GaSbSeTe2 (space group R3m, rhombohedral), at 4 GPa by r2SCAN+D3(BJ) -> atomic volume 26 Å3/atom
Ba2Mg4PdPt (space group Pm) by MACE-MPA-0 (machine-learned potential) -> atomic volume 28 Å3/atom
ordered SnTaS0.5Se3.5 (space group P3m1, trigonal) by r2SCAN+D3(BJ) -> density 6.875 g cm⁻³, average nearest-neighbor distance 2.627 Å, a-axis lattice constant 3.648 Å, lattice constant c 24.82 Å, average distance from the Sn site to its 6 nearest neighbors 2.665 Å
Fe5GaSn2 (space group I4/mmm) by LDA (remark: doubtful: it relaxed to a cell whose proportions differ from the given one's by over 8%) -> density of states within about 0.2 eV of the Fermi energy 0.798 states/eV per atom, spin polarization around the Fermi energy 5.95 %, Voigt–Reuss–Hill shear modulus 102.6 GPa, Hill-averaged Young's modulus 265.2 GPa, C11 312.6 GPa, C12 160.3 GPa
stannite Cu2GeHgS4, -2% biaxial strain in the (110) plane by PBEsol -> atomic volume 19 Å3/atom [observed: unstrained Cu2GeHgS4 (I-42m): volume 19.84 Å³/atom (diffraction)]
CoIr2Y2 (space group Immm, orthorhombic), at 15 GPa by BLYP -> computed band gap Eg 0.0 eV
C2MoSi (space group P-4m2, tetragonal), at 5 GPa by TPSS -> density of states within about 0.2 eV of the Fermi energy 0.709 states/eV per atom, avg. Fermi velocity vF 3.772 10⁵ m/s
In3Mg2 (space group R-3m, rhombohedral) by SevenNet-0 (machine-learned potential) -> Voigt–Reuss–Hill shear modulus 5.63 GPa, Hill-averaged Young's modulus 16.11 GPa, C11 44.24 GPa, C12 36.71 GPa, C13 33.75 GPa, C33 52.89 GPa
NiF3 (space group R-3) by HSE12 -> computed band gap Eg 1.1 eV
Na5O4PTe (space group P4/nmm, tetragonal) by BEEF-vdW -> computed band gap Eg 2.8 eV
HfNbS6Sn (space group R3, rhombohedral) by r2SCAN+rVV10 -> atomic volume 22 Å3/atom
Ga7Ti (space group Fm-3m, cubic) by optB88-vdW -> density of states within about 0.2 eV of the Fermi energy 0.583 states/eV per atom
Ba2PbTe3 (space group P-3m1, trigonal), +2% biaxial strain in the (0001) plane, other dimensions held by PBE0-1/3 -> computed direct band gap 3.242 eV
FTbTe (space group P4/nmm, tetragonal) by MS-B86bl -> spin polarization around the Fermi energy -95.68 %, highest spin moment of any atom 5.746 μB
Au6Pd (space group R-3m, rhombohedral) by PBEsol -> atomic volume 17 Å3/atom
ordered Zn0.8Hg0.2Se0.2Te0.8 (space group P1, triclinic), +0.8% biaxial strain in the (001) plane by r2SCAN -> computed band gap Eg 1.1 eV
PtSi4Zr4 (space group C2/m, monoclinic) by PBEsol -> density of states within about 0.2 eV of the Fermi energy 0.515 states/eV per atom
C9H3BCl4F2N2 (space group P-1, triclinic), at 3 GPa by r2SCAN+D4 -> atomic volume 12 Å3/atom [observed: C9H3BCl4F2N2 (P-1) at ambient pressure: volume 13.74 Å³/atom (90 K, diffraction)]
C2H6N10S2 (space group P-1, triclinic) by HSE06+D3 (remark: doubtful) -> hole eff. mass (directional harmonic avg.) 1.524 m0
CoPtTiZn (space group F-43m, cubic), on the lattice of TiCoNiZn by GAM -> θD from elastic constants 400.0 K
Ag2HfO6Te (space group R3, rhombohedral) by MGGAC -> median optical transition energy E_med 8.953 eV
TiBrI2 (space group Ama2) by r2SCAN+D3(BJ) -> net magnetic moment μ 0.2 μB/atom
AlCa2O6Rh (space group C2/m, monoclinic) by PBEsol+DMFT -> max. long-lived d moment (PM state) 0.952 μB, largest instantaneous d-electron local moment 1.674 μB, quasiparticle mass enhancement factor m*/mb 1.864
ordered Mg2Cd0.5Hg0.5SnSe4 (space group Pm, monoclinic), on the lattice of Mg4CdHgZn2Se8 by HSE06 (remark: doubtful: a control may not isolate what it is meant to, or may not be quite as described) -> computed band gap Eg 0.7 eV